Simulation summary

Within PBEsol, YSc2In2N5 [Cm, no. 8] (-1% biaxial strain in the (001) plane) is found to have an electron band mass of 0.44 m0.

tantalum carbide [P3m1, no. 156] was studied in vdW-DF-cx, where its N(E) within ~0.2 eV of E_F equals 0.684 states/eV per atom.

Within PBEsol, W [Im-3m] is found to have an a-axis lattice constant of 3.155 Å, a ρ of 19.44 g/cm3 and a ⟨d_NN⟩ of 2.733 Å. In experiments on W (Im-3m), a = 3.165 Å (bcc, 298 K) and the density is 19 g/cm³ (drawn).

CaFe2OS2 [Pmmn, no. 59] was studied in SCAN, where its N(E) within ~0.4 eV of E_F equals 0.339 states/eV per atom, its spin polarization near the Fermi level equals -57.46 % and its maximum local spin moment equals 3.419 μB.

RbMn3VO9 [P-6c2] was studied in PBE+U, where its a-axis lattice constant equals 7.305 Å and its unit-cell edge length c equals 9.897 Å.

Within PBEsol, barium nitridoborate [P212121, no. 19] is found to have an a-axis lattice constant of 4.207 Å, a cell parameter along the b axis of 10.97 Å, a unit-cell edge length c of 14.60 Å, a ρ of 4.827 g/cm3, a ⟨d_NN⟩ of 1.806 Å and a shortest B–neighbor distance in the first coordination shell of 1.341 Å. Experimentally, it has a = 4.247, b = 11.056, c = 14.757 Å (diffraction, on the paper's own axes).

Within PBEsol, Zn7S4Se3 [R3m] (-1.2% biaxial strain in the (0001) plane) is found to have an ε_zz (z normal to the (0001) plane) of 0.797 %.

Within PET-OMAD-S (machine-learned potential), SiHfS4 [Cmmm, no. 65] is found to have an E_form of -0.94 eV atom⁻¹.

PdNi7Ge4Si4 [Pm, no. 6] (-0.8% uniaxial strain along [001]) was studied in PET-MAD-S 1.6 (machine-learned potential), where its strain-induced change in total energy equals 0.284 meV/atom and its uniaxial stress (+ tensile, − compressive) equals -0.903 GPa.

A two-dimensional structure of NbSSe (+1.5% biaxial strain in its plane) was studied in LDA (remark: doubtful), where its work function Φ equals 5.95 eV.

paraguanajuatite (bismuth selenide) (+1% biaxial strain in the (0001) plane) was studied in GFN1-xTB (tight binding), where its atomic volume equals 25.9 Å³/atom. In the lab, unstrained Bi2Se3 (R-3m) shows a volume of 28.38 Å³/atom (diffraction).

Within PBE, a two-dimensional structure of GaAsP2 (+1.5% uniaxial strain along a shortest lattice vector) (remark: doubtful) is found to have an E_vac − E_CBM of 5.27 eV.

Within LDA, a two-dimensional structure of Ge4SSeTe2 (+2% biaxial strain in its plane) is found to have an E_vac − E_CBM of 4.10 eV.

Within PBEsol, InGa3Al2N6 [Cm, no. 8] (-1.5% biaxial strain in the (010) plane) is found to have an electron band mass of 0.21 m0.

W2MoCrN4 [Cm, no. 8] (-0.75% biaxial strain in the (100) plane) was studied in PBE (remark: doubtful), where its atomic volume equals 9.6 Å³/atom.

MgCdSn2O4 [Amm2, no. 38] was studied in PBE, where its E_form equals -1.40 eV atom⁻¹.

CsBiO2 [P4mm, no. 99] was studied in LDA (remark: doubtful), where its orientationally averaged effective hole mass (harmonic average) equals 1.233 m0.

LiYTe2 [R-3m] was studied in PBEsol, where its theoretical E_gap equals 0.73 eV.

ZrSiSe4 [P-4m2, no. 115] (at 2 GPa) was studied in rSCAN, where its theoretical E_gap equals 0.00 eV.

Within AM05, Pb3Sn2TiO9 [Pm, no. 6] (+0.8% biaxial strain in the (001) plane) is found to have an electron band mass of 0.44 m0.

GaScO3 [C2/m, no. 12] was studied in PBE, where its E_form equals -2.71 eV atom⁻¹.

GaAl2BN4 [P1] was studied in PBEsol (remark: doubtful: it includes the strain energy of another functional's geometry), where its E − E(Pm ordering) equals -18.16 meV/atom.

Within PBE, LaMnZn2 [P4/mmm, no. 123] (-2.25% biaxial strain in the (001) plane) is found to have a N(E) within ~0.2 eV of E_F of 0.730 states/eV per atom, a ⟨v_F⟩ of 3.993 10⁵ m/s, a spin polarization near the Fermi level of -5.59 % and a maximum local spin moment of 3.277 μB.

Within SevenNet-0 (machine-learned potential), FeIrPt2 [Fm-3m, no. 225] (remark: without LO-TO splitting) is found to have a highest optical phonon frequency at Γ of 164 cm⁻¹.